Formula; Space group; Case; experiment; Method; Remark; Result
MoSe₂Te₂Ti; Pm, monoclinic; under 1 GPa; -; LDA; -; density of states within about 0.4 eV of the Fermi level 0.617 states/eV per atom
As₃LaO₈; Cm, monoclinic; -; -; PBEsol; -; "density 5.411 g/cm³; mean distance to the nearest neighbour 1.837 Å; lattice constant a 13.50 Å; lattice constant b 3.833 Å; lattice constant c 5.835 Å; β of the conventional cell 91.81 °"
GeHf₂O₈Zr; I-42m, tetragonal; -; -; PBEsol; -; volume 10.7 Å³ per atom
Ge₂N₄SiZr; I-4, tetragonal; -; -; r2SCAN; -; "density 4.667 g/cm³; mean distance to the nearest neighbour 1.943 Å; lattice constant a 5.046 Å; lattice constant c 8.961 Å; mean distance from the Zr site to its 4 nearest neighbours 2.069 Å"
HfO₄Sn; P-4m2, tetragonal; -; -; CHGNet 0.3.0 (machine-learned potential); -; lowest optical phonon at the zone centre (negative if imaginary) -108.8 cm⁻¹
Se₂Zr; P-3m1, trigonal; -; band gap = 1.2 eV (1T); rVV10; -; computed band gap 0.00 eV
O₃SnZn; P2/c, monoclinic; -; -; PBE; -; volume 11.7 Å³ per atom
Cr₂N₃Zr; Immm, orthorhombic; -; -; SevenNet-l3i5 (machine-learned potential); -; volume 10.1 Å³ per atom
Br₃IPb₄Si; P-43m, cubic; -; -; PET-OMat-S (machine-learned potential); without LO-TO splitting; highest zone-center phonon 167 cm⁻¹
Si₅Sn₃; P-43m, cubic; -; -; GFN1-xTB (tight binding); -; lowest optical phonon at the zone centre (negative if imaginary) 29.82 cm⁻¹
cristobalite-type BAsO4; I-4; +3% biaxial strain in the (001) plane, other dimensions held; -; PBEsol; -; "energy relative to the unstrained cell 5.868 meV/atom; mean in-plane stress, positive in tension 2.825 GPa"
Al4HfZrC5; R3m; +3% biaxial strain in the (0001) plane, other dimensions held; -; SevenNet-0 (machine-learned potential); -; "energy relative to the unstrained cell 28.65 meV/atom; mean in-plane stress, positive in tension 11.71 GPa"